DFT results

* monoclinic zirconia (P21/c): r2SCAN atomic volume 11.8 A^3/atom [measured: volume = 11.88 Å³/atom (diffraction)]
* AlCoRu (Cmcm), ε_biax = +1% in the (001) plane: PBEsol longest Ru bond length in the first coordination shell 2.984 Å, ε⊥ (normal to the (001) plane) -0.637 %
* Ga2CdS2Se2 (C2), at the lattice parameters of ZnGa2S2Se2: PBEsol ⟨dNN⟩ 2.336 Å, average nearest-neighbor distance at the 4-coordinate Cd site 2.534 Å
* MnCdSe2 (Pm), ε_biax = +2% in the (100) plane: r2SCAN electron effective mass 0.17 m_e
* Cu2H2OS (Pm): PBE lowest Γ-point phonon frequency excluding acoustic modes (imaginary reported as negative) -72.72 cm⁻¹
* SnTiS4 (P-3m1), ε_biax = +1.6% in the (0001) plane: LDA lowest Γ-point phonon frequency excluding acoustic modes (imaginary reported as negative) 36.23 cm⁻¹
* ordered AlAs0.75Sb0.25 (R3m), ε_biax = +2% in the (0001) plane: PBEsol0 theoretical direct gap Eg,dir 1.776 eV
* hexagonal close-packed zinc, under uniaxial strain of +2% in the [0001] direction, other dimensions fixed: PBEsol ⟨dNN⟩ 2.609 Å, shortest Zn–X distance (X in the first shell) 2.609 Å, longest Zn bond length in the first coordination shell 2.873 Å
* GaInO3 (Cm), ε_biax = +1.5% in the (100) plane: PET-OMAD-S (machine-learned potential) strain energy Es 3.514 meV/atom, mean biaxial stress (tension positive) 3.002 GPa
* Ru2Ba3S7 (C2/m), external pressure of 1 GPa: LDA theoretical energy gap 0.00 eV
* ordered YSc0.5Al0.5N2 (P2/m): PBEsol Voigt–Reuss–Hill shear modulus 117.6 GPa, polycrystalline Young's modulus (Hill) 292.1 GPa, νH 0.242, speed of sound (longitudinal, polycrystalline) 8.111 km s⁻¹, polycrystalline shear wave velocity 4.731 km s⁻¹
* AlTaO4 (aluminum tantalate) (Cmmm): WC atomic volume 10.4 A^3/atom [measured: AlTaO4 (C2/m): volume = 11.73 Å³/atom (diffraction)]
* Na4SnS4 (sodium tetrathiostannate) (P-421c), -1% strain applied along the [110] axis: LDA theoretical energy gap 2.03 eV [measured: unstrained Na4SnS4 (tetragonal, second modification): band gap = 3.25 eV]
* GeSb2Se4, nanosheet: r2SCAN+rVV10 (remark: doubtful) conduction band minimum below the vacuum level 5.57 eV
* Bi3In5 (R3m), at the lattice parameters of Bi3Sb5: PBE ⟨dNN⟩ 3.262 Å, average nearest-neighbor distance at the 3-coordinate In site 3.290 Å
* CrMoS4 (P-6m2), ε_biax = +1.2% in the (0001) plane: r2SCAN+rVV10 (remark: without LO-TO splitting) highest optical phonon frequency at Γ 495 cm⁻¹
* ordered In0.4Sc0.6N (Immm): PET-OMAD-S (machine-learned potential) lowest Γ-point phonon frequency excluding acoustic modes (imaginary reported as negative) 111.1 cm⁻¹
* zinc blende indium phosphide (F-43m), ε_biax = -2% in the (001) plane: CHGNet 0.3.0 (machine-learned potential) strain energy Es 2.403 meV/atom, mean biaxial stress (tension positive) -0.663 GPa
* ordered Hf0.25Zr0.75O2 (Amm2), under uniaxial strain of +1.5% in the [100] direction, other dimensions fixed: PBEsol electron effective mass 0.78 m_e
* RbCrV2O7 (P2/c): PBE+U atomic volume 13.3 A^3/atom
* cubic potassium hexachlorotellurate, external pressure of 2 GPa: B3LYP theoretical energy gap 3.38 eV
* B4N3P (P-6m2): PBE+D3(BJ) lowest Γ-point phonon frequency excluding acoustic modes (imaginary reported as negative) -496.0 cm⁻¹
* Ti3NbCo12 (Cmmm): WC DOS within ~0.4 eV of EF 1.200 states/eV per atom
* filled skutterudite Fe4LaSb12, ε_biax = +0.75% in the (111) plane: PBEsol atomic volume 22.1 A^3/atom
* InAuPdPt (Pmm2): PBE DOS within ~0.2 eV of EF 0.288 states/eV per atom, Fermi velocity averaged over the Fermi surface 8.303 10⁵ m/s
* YAlO3 (yttrium orthoaluminate) (R-3), external pressure of 8 GPa: PET-OMat-S (machine-learned potential) atomic volume 11.0 A^3/atom [measured: YAlO3 (P63/mmc) at ambient pressure: volume = 12.34 Å³/atom (diffraction)]
* Ge8SSe7 (Pm), +1.2% biaxial strain in the (001) plane: HSE06@PBE theoretical direct gap Eg,dir 1.581 eV
* ordered Sr0.5Ca0.5ZrO3 (Pmm2): PW91 electron effective mass 0.64 m_e
* BaCuSnO4 (I4mm), at 8 GPa: PBEsol atomic volume 12.8 A^3/atom
* Be4TeO7 (F-43m), -1.5% equibiaxial strain in (111), other strain components zero: r2SCAN theoretical energy gap 2.39 eV
* TlAsF6 (R-3), on the lattice of KAsF6: LDA electron effective mass 1.25 m_e
* BiSnCuAu (P3m1): PBE lowest Γ-point phonon frequency excluding acoustic modes (imaginary reported as negative) 67.66 cm⁻¹